Crystal  Symmetry  Case  Theory  Remark  Result  expt.
intermetallic SrGa<sub>2</sub>  P6/mmm  uniaxial strain ε = +1.6% along [1-100]  DFT-LDA  without LO-TO splitting  ω<sub>max</sub>(Γ) 229 cm⁻¹  -
AgNa3O2  R-3m  -  MACE-MPA-0 (machine-learned potential)  -  C11 48.68 GPa; C12 31.32 GPa; C13 24.97 GPa; C33 45.07 GPa; C44 0.27 GPa  -
Ba<sub>3</sub>TaTi<sub>2</sub>O<sub>9</sub> (barium tantalum titanium oxide)  P4/mmm  -1% (001) biaxial strain  MACE-MPA-0 (machine-learned potential)  -  cell volume per atom 14 Å³/atom  -
PdNiGe2  Pmc21  -  DFT (PBEsol)  -  average DOS within approximately ±0.2 eV of the Fermi level 0.302 states/eV per atom  -
TiSr<sub>2</sub>N<sub>2</sub>Br<sub>2</sub>  I4/mmm  external pressure of 10 GPa  SevenNet-l3i5+D3(BJ) (machine-learned potential)  -  cell volume per atom 17 Å³/atom  -
α-quartz BeF2  P3121  -  HSE06@PBE  -  theoretical minimum direct band gap 10.61 eV  -
GeSi7  Pmm2  at 3 GPa  DFT-LDA  -  softest optical mode frequency at q = 0 (negative if unstable) 104.0 cm⁻¹  -
Sc<sub>2</sub>BN<sub>3</sub>  P-3m1  -  PW91  -  cell volume per atom 10 Å³/atom  -
TiVO<sub>4</sub> (titanium vanadium oxide)  Pc  +0.75% (001) biaxial strain  PET-OMat-S (machine-learned potential)  -  energy relative to the unstrained structure 1.029 meV per atom; average in-plane stress (tensile positive) 2.172 GPa  -
SiSn  P3m1  -2% (11-20) biaxial strain  DFT (PBE)  -  average DOS within approximately ±0.2 eV of the Fermi level 0.152 states/eV per atom; energy relative to the unstrained structure 7.121 meV per atom; average in-plane stress (tensile positive) -2.092 GPa  -
zinc-blende CuCl  F-43m  started as R3m  DFT (PBEsol)  -  ρ<sub>calc</sub> 4.428 g/cm3; average nearest-neighbor distance ⟨d<sub>NN</sub>⟩ 2.293 angstrom; a 5.296 angstrom; minimum Cu–neighbor distance d<sub>min</sub> 2.293 angstrom  density = 4.138 g/cm³ (nantokite, calculated from X-ray cell), a = 5.41 Å (zincblende (B3), 298 K)
double perovskite InAgCs<sub>2</sub>F<sub>6</sub>  Fm-3m  -  DFT (PBEsol)  -  softest optical mode frequency at q = 0 (negative if unstable) 56.64 cm⁻¹  -
Ga3PAs2  Imm2  -  DFT (PBE)  -  formation energy from the elements -0.4 eV/atom  -
Al<sub>2</sub>PSb  R3m  external pressure of 1 GPa  PBE+D3  without LO-TO splitting  ω<sub>max</sub>(Γ) 420 cm⁻¹  -
Mg<sub>4</sub>GaSb (magnesium gallium antimonide)  R-3m  -  PET-OMAD-S (machine-learned potential)  without LO-TO splitting  ω<sub>max</sub>(Γ) 258 cm⁻¹  -
CsMnP (cesium manganese phosphide)  P4/nmm  spins antiparallel between neighbouring (100) planes  DFT-LDA  -  average DOS within approximately ±0.4 eV of the Fermi level 0.892 states/eV per atom; max. atomic spin moment m<sub>s</sub> 2.425 μB  CsMnP (P4/nmm): ordered moment = 3.55 μB (for Mn, at 5 K, by neutron diffraction, on a powder)
Li<sub>2</sub>TaNbO<sub>6</sub> (lithium tantalum niobium oxide)  C2  +0.5% (100) biaxial strain  DFT (PBEsol)  -  maximum distance from Ta to its first-shell neighbors 2.035 angstrom; perpendicular strain ε<sub>⊥</sub> along the (100) normal -0.036 %  -
GaSb (gallium antimonide)  -  -  PET-MAD-S 1.6 (machine-learned potential)  -  cell volume per atom 29 Å³/atom  -
NdNi4B4  P42/n  -  DFT (PBE)  -  formation energy from the elements -0.4 eV/atom  -
BiI (bismuth iodide)  F-43m  -  PBE+D3(BJ)  -  ρ<sub>calc</sub> 5.431 g/cm3; average nearest-neighbor distance ⟨d<sub>NN</sub>⟩ 3.219 angstrom; a 7.434 angstrom; minimum Bi–neighbor distance d<sub>min</sub> 3.219 angstrom  -
CdHgBe2S4  P3m1  +1.5% uniaxial strain along [0001]  DFT (PBEsol)  -  energy relative to the unstrained structure 1.795 meV per atom; uniaxial stress (tension positive) 2.020 GPa  -
intermetallic Li<sub>2</sub>LaGa  Fm-3m  -  RPBE+D3  -  B<sub>0</sub> 36 GPa  -
TbIrCoP2  P3221  -  DFT (PBE)  -  formation energy from the elements -1.0 eV/atom  -
Cd<sub>4</sub>Mg<sub>3</sub>SeTe<sub>6</sub>  Cm  +1% (001) biaxial strain  DFT (PBEsol)  -  maximum distance from Cd to its first-shell neighbors 2.813 angstrom; perpendicular strain ε<sub>⊥</sub> along the (001) normal -1.214 %  -